Computed values

Within r²SCAN+D3(BJ), tetradymite-type Bi2Se2Te (at 1.5 GPa) is found to have an atomic volume of 30 Å³/atom. Measurements on Bi2Se2Te (R-3m) at ambient pressure find a volume of 29.43 Å³/atom (diffraction).